Simulation summary

Compound & Space group & System & experimental value & Theory & Remark & Result \\
\hline
ordered Ga0.7Al0.3 & C2/m & (100)-oriented surface, 22.2 Å film & - & HSE12s & doubtful & density of states within about 0.2 eV of the Fermi level 0.315 states/eV per atom \\
ordered Hf0.75Ti0.25Al2 & R3m & zirconium substitutional on titanium, 1 in 4 & - & r2SCAN+D3(BJ)+SOC & doubtful: it includes the strain energy of another functional's geometry & substitution energy -0.7 eV \\
In5NP4 & R3m & (11-20)-oriented surface, 8.1 Å film & - & DFT (PBEsol) & - & ionization energy 5.3 eV \\
LaScGa2 & P4/mmm & - & - & DFT (PBEsol) & - & bulk modulus 71 GPa \\
NiAs-type BaO & - & titanium substitutional on barium, 1 in 18 & - & DFT (r2SCAN) & - & lattice constant a 3.784 Å; lattice constant c 6.694 Å; mean distance from the doped site to its 6 nearest neighbours 2.540 Å; change in volume per atom 1.025 % \\
K3VO4 & I-42m & (100) surface, 8.3 Å film & - & PET-OMat-S+D3(BJ) (machine-learned potential) & - & surface energy 0.6 J/m2 \\
zircon-type LuVO4 & I41/amd & H substituting for O, 1 in 24 & undoped LuVO4 (I41/amd): band gap 3.79 eV (normal-incidence reflectance maximum) & N12 & doubtful & theoretical widest gap near the Fermi level 2.829 eV \\
La7Bi3N2 & I4/mmm & indium substitutional on bismuth (9-fold site), 1 in 6 & - & r2SCAN-L & - & density of states within about 0.4 eV of the Fermi level 0.784 states/eV per atom \\
CuAl4 & R-3m & (10-11)-oriented surface, 7.3 Å film & - & DFT-LDA & doubtful: it includes the strain energy of another functional's geometry & surface energy 1.1 J/m2 \\
ordered NbAs0.375P0.625 & Pmm2 & tantalum substitutional on niobium (site 8 of 8), 12.5% Ta & - & hybrid DFT (HSE06) & - & density of states within about 0.4 eV of the Fermi level 0.162 states/eV per atom \\
BaNiSn2 & R-3m & (11-20)-oriented surface, 4.3 Å film & - & DFT (PBEsol) & - & surface energy 0.8 J/m2 \\
Sc2Ni6Si & - & (100) film, about 8 Å thick (on the ordered crystal's own axes) & - & vdW-DF-cx & - & work function 3.6 eV \\
Mg6In2N & Fm-3m & (111)-oriented surface, 10.2 Å film & - & HSEsol & - & theoretical band gap 0.0 eV \\
NbMn2S6 & C2/m & - & - & r2SCAN+rVV10 & - & density of states within about 0.2 eV of the Fermi level 0.323 states/eV per atom; spin polarisation near the Fermi level -62.82 %; largest spin moment on one atom 2.867 μB \\
Ti2V3Mo2 & C2/m & - & - & HSE12s & - & volume 15 Å³/atom \\
VMoAs4 & Cm & - & - & DFT (r2SCAN) & - & density of states within about 0.2 eV of the Fermi level 0.496 states/eV per atom \\